Computed values

PBE+D3 gives monoclinic ordered Sn0.25Ge0.25Si0.5O2 (space group Pm, #6) ((001)-plane biaxial strain: +2%) a calculated smallest direct gap of 2.130 eV. r²SCAN predicts that monoclinic WHf2SiO8 (space group Pm, #6) (at p = 1.5 GPa) (remark: doubtful: the gap is so narrow that the bands may be crossed or inverted) has a calculated smallest direct gap of 0.337 eV. PBE+D4 predicts that AgAsO3 (space group C2/c) (+3.6% shear strain between [100] and [010]) has a calculated smallest direct gap of 0.966 eV. HSE06@PBE gives monoclinic GaAl4BN6 (space group Cm, #8) a calculated smallest direct gap of 4.762 eV. When unstrained NaNbO3 (Pbcm) is measured, the smallest direct gap is 4.45 eV (295 K, spectroscopic ellipsometry). PBEsol gives rhombohedral NaNbO3 (space group R3m, #160) (-0.8% strain applied along the [0001] axis) a calculated smallest direct gap of 3.427 eV. GW (G₀W₀@PBE) gives monoclinic AlCl3 (space group C2/m, #12) a calculated smallest direct gap of 7.942 eV. PBE predicts that Ba2TiSnO6 (space group P4/mmm) has a calculated smallest direct gap of 2.133 eV. HSEsol predicts that KNiPS4 (space group P42/mnm) (+2% biaxial strain in the (001) plane) has a calculated smallest direct gap of 2.878 eV. LDA predicts that trigonal AlBN2 (space group P3m1, #156) ((0001) biaxial strain, ε_∥ = -3.6%, ε_⊥ = 0) has a calculated smallest direct gap of 5.247 eV. r2SCAN0 predicts that HfTiO4 (space group P21212) has a calculated smallest direct gap of 5.474 eV. HSE06@PBE gives trigonal ordered MgS0.5Se0.5 (space group P3m1, #156) (at p = 1 GPa) a calculated smallest direct gap of 3.761 eV. HSE06 predicts that zinc-blende TiC (space group F-43m) has a calculated smallest direct gap of 1.100 eV. r²SCAN predicts that Li2AgSb (space group Cmcm) (+1.6% biaxial strain in the (001) plane) has a calculated smallest direct gap of 0.594 eV. PBEsol gives tetragonal In3Ga2AlAs6 (space group P-4m2, #115) (remark: doubtful: the gap is so narrow that the bands may be crossed or inverted) a calculated smallest direct gap of 0.090 eV. r²SCAN gives monoclinic ordered In0.125Ga0.375Al0.5N (space group Cm, #8) (+0.5% strain applied along the [001] axis) a calculated smallest direct gap of 2.544 eV. When W0.5Mo0.5Se2 (alloy, P63/mmc) is measured, the smallest direct gap is 1.56 eV (optical absorption at room temperature). GW (G₀W₀@PBE) gives orthorhombic ordered W0.5Mo0.5Se2 (space group Pmma, #51) a calculated smallest direct gap of 1.419 eV. PBE gives Cs2Zn2Cl3Br3 (space group P-6m2) a calculated smallest direct gap of 3.507 eV. PBE gives Rb2S3 (space group Cmc21) (+0.5% biaxial strain in the (100) plane) a calculated smallest direct gap of 1.386 eV. PBEsol predicts that orthorhombic Hf2ZrSiO8 (space group Pmm2, #25) (in the Hf2ZrTiO8 lattice) has a calculated smallest direct gap of 1.421 eV. LDA predicts that orthorhombic PbTiO4 (space group Cmmm, #65) ((001) biaxial strain, ε_∥ = +2.4%, ε_⊥ = 0) has a calculated smallest direct gap of 0.596 eV. r²SCAN gives rhombohedral Na2NbAsO6 (space group R32, #155) a calculated smallest direct gap of 2.386 eV. In the lab, unstrained CaCd2P2 (P-3m1) shows a band gap of 1.58 eV (powder, photoluminescence). PBEsol predicts that trigonal CaCd2P2 (space group P-3m1, #164) ((0001) biaxial strain, ε_∥ = +2%, ε_⊥ = 0) has a calculated smallest direct gap of 0.773 eV. PBE+D3(BJ)+SOC predicts that hexagonal ordered AlSe0.5S0.5 (space group P-6m2, #187) ((0001)-plane biaxial strain: +1.6%) has a calculated smallest direct gap of 2.023 eV. PBE+D3(BJ) gives trigonal Hf2ZrSe6 (space group P-3m1, #164) a calculated smallest direct gap of 0.988 eV.